Formula; Space group; Case; Functional; Remark; Result; experiment
Ga3P2As; P63mc; neutral As vacancy, 36-atom cell; MS2; doubtful: the moment doesn't fit the electron count, so bands are partly filled on this k-mesh; "net spin moment of the cell 0.507 μB; largest spin moment on one atom 0.050 μB"; -
tistarite (titanium(III) oxide); -; Sb-on-Ti substitution (Sb_Ti), 1 of 16 replaced; PBEsol+DMFT; -; "largest lasting moment of a d shell in the paramagnet 0.395 μB; largest instantaneous moment of a d shell 1.414 μB"; -
BaCa2Mg; -; (110) film, about 12 Å thick (on the ordered crystal's own axes), with Li for the outermost Ca; HSE06; -; calculated band gap 0.00 eV; -
hexagonal Fe3As; P63/mmc, hexagonal; (10-10) surface, thickness t = 4.3 Å; PBEsol; -; net moment 1.66 μB per atom; -
RuPt2Ni2Al5; P4mm; Sn substituting for Al (site 2 of 5), 20% Sn; HSE06; -; density of states within about 0.4 eV of the Fermi level 0.276 states/eV per atom; -
tetragonal AlRh7Ni6Ag2; I-42m, tetragonal; -; r2SCAN; -; calculated band gap 0.00 eV; -
tetragonal LiAlSe2 (lithium aluminum selenide); I-42d, tetragonal; -; LDA+SOC; -; calculated band gap 2.78 eV; LiAlSe2 (Pna21): band gap 3.6 eV (powder, optical band gap)
orthorhombic ordered Si0.5Ge0.375Sn0.125; Cmm2, orthorhombic; neutral Si vacancy (V_Si) (next to 2 Ge and 2 Si), 32-atom supercell, referenced to the pure elements; r2SCAN; -; defect formation energy 2.77 eV; -
Cd3Zn2Te5; Cm; -; GAM; -; volume 35.6 Å³ per atom; -
orthorhombic Hg3S2Se; Cmc21, orthorhombic; (010) surface, thickness t = 10.9 Å; HISS+SOC; -; electron affinity 4.70 eV; -
tetragonal SrYGa; P4/nmm, tetragonal; -; PBEsol; -; density of states within about 0.4 eV of the Fermi level 0.697 states/eV per atom; -
triclinic V3S5; P-1, triclinic; -; BEEF-vdW; -; "density of states within about 0.4 eV of the Fermi level 0.574 states/eV per atom; spin polarisation near the Fermi level 10.83 %; largest spin moment on one atom 1.560 μB"; -
B1 lead(II) sulfide; -; -; HSE06; -; "calculated widest gap near the Fermi level 0.905 eV; calculated gap between filled and empty levels 0.905 eV"; band gap 0.41 eV (direct)
monoclinic Hf2Zr3TiFeSe2; Cm, monoclinic; -; PET-OMat-S (machine-learned potential); -; energy of formation -0.58 eV per atom; -
triclinic Ba2LaRuO6; P-1, triclinic; Cl-on-O substitution (Cl_O) (site 1 of 3), 1 of 24 replaced; HISS; not the ground state; "calculated gap between filled and empty levels 0.932 eV; net spin moment of the cell 11 μB; largest spin moment on one atom 1.998 μB"; -
hexagonal CaY2Cu6; P6/mmm, hexagonal; neutral Y vacancy (V_Y), 27-site supercell; PBEsol; -; density of states within about 0.4 eV of the Fermi level 0.538 states/eV per atom; -
Na2GeSe3; P21/c; P substituting for Se (site 2 of 3), 1 in 12; PET-OMat-S (machine-learned potential); -; substitution energy 2.24 eV; -
tetragonal Zn3Al; P4/mmm, tetragonal; neutral Al vacancy (V_Al), 32-atom simulation cell, Al-rich chemical potentials; SOGGA; doubtful; defect formation energy 0.45 eV; -
monoclinic CaZnAs; C2/m, monoclinic; (010) surface, thickness t = 12.6 Å; HISS; -; electron affinity 2.55 eV; -
FeNb2S6; C2/m; sheet, 2 layers; r2SCAN; -; work function 5.57 eV; -
tetragonal Rb2KTeH; P4/mmm, tetragonal; Bi-on-Te substitution (Bi_Te), 1 of 8 replaced; optB86b-vdW; doubtful: differences from other cells or methods may come from unequal k-meshes, smearings or other settings; largest spin moment on one atom 0.325 μB; -
CuIrS2; P21/m; (010) surface, 12.5 Å film; HSE12; -; calculated band gap 1.45 eV; -
monoclinic Mg3Cd3S5Se; Pm, monoclinic; Al-on-Mg substitution (Al_Mg) (site 3 of 3), 1 of 6 replaced; LDA; doubtful: it includes the strain energy of another functional's geometry; substitution energy 1.97 eV; -
monoclinic WAlO4; C2/m, monoclinic; Sc-on-W substitution (Sc_W), 1 of 6 replaced; PBEsol; -; "lattice constant a 9.120 Å; lattice constant b 5.818 Å; lattice constant c 4.558 Å; mean distance from the doped site to its 6 nearest neighbours 2.072 Å; change in volume per atom 1.656 %"; -